Calculated properties

Co$_3$CdO$_4$ in Pm$\bar{3}$m by TPSS (remark: not the ground state) -> density of states within about 0.2 eV of the Fermi level 1.304 states/eV per atom, spin polarisation near the Fermi level -82.22 %, largest spin moment on one atom 2.600 μB
Cd$_2$PI in P3m1 by PBEsol (remark: without LO-TO splitting) -> highest zone-center phonon 300 cm⁻¹
RbCs in P4/mmm by PBE (remark: without LO-TO splitting) -> highest zone-center phonon 43 cm⁻¹
In$_2$TeS in R$\bar{3}$m, at 1.5 GPa by PBEsol -> lattice constant a 4.138 Å, lattice constant c 19.84 Å, density 6.591 g/cm³, mean distance to the nearest neighbour 2.858 Å, shortest distance from Te to its first shell of neighbours 3.013 Å, longest distance from Te to its first shell of neighbours 3.013 Å
Ru3Ni in P-6m2, +3% biaxial strain in the (0001) plane, other dimensions held by PET-OMat-S (machine-learned potential) (remark: without LO-TO splitting) -> highest zone-center phonon 250 cm⁻¹
AuPt$_3$ in Pm$\bar{3}$m by r2SCAN -> lowest optical phonon at the zone centre (negative if imaginary) 110.6 cm⁻¹
WMoSe4, sheet, +1% biaxial strain in its plane by PBE0@PBE -> electron affinity 3.29 eV
NiAs-type nickel(II) telluride in P6$_3$/mmc, (0001) biaxial strain, ε = -1.5% by LDA -> volume 17.4 Å³ per atom; vs measured: unstrained NiTe (P63/mmc): volume 18.45 Å³/atom (diffraction)
Cd$_4$TeS$_3$ in P$\bar{4}$3m by PBEsol -> hole mass (harmonic mean over directions) 0.204 m_e
TiSi$_3$O$_8$ in P2/m by r2SCAN -> transverse speed of sound in a polycrystal 6.671 km/s, elastic Debye temperature 1081 K
γ-nickel by PBEsol -> bulk modulus 227 GPa; vs measured: bulk modulus 190.3 GPa (mean of published measurements)
WSSe in P$\bar{3}$m1, (0001) biaxial strain, ε = +1.5% by PBE+D3(BJ) (remark: without LO-TO splitting) -> highest zone-center phonon 415 cm⁻¹; vs measured: WSSe (Janus 2H-type monolayer, P3m1): highest zone-centre phonon 420 cm⁻¹ (monolayer, 298 K, Raman)
cubic VBaO$_3$ by LDA (remark: doubtful) -> largest spin moment on one atom 0.243 μB
CoRu$_2$MnGe$_2$ in P3m1, in the unit cell of MnFe$_2$CoGe$_2$ by vdW-DF-cx -> magnetic moment 0.67 μB per atom
ScAlO$_3$ (scandium aluminate) in C2/m, (001) biaxial strain, ε = -0.8% by PBE -> energy relative to the unstrained cell 1.524 meV/atom, mean in-plane stress, positive in tension -2.694 GPa
Al$_5$Ni in P4/mmm by MACE-MPA-0 (machine-learned potential) -> lowest optical phonon at the zone centre (negative if imaginary) 72.01 cm⁻¹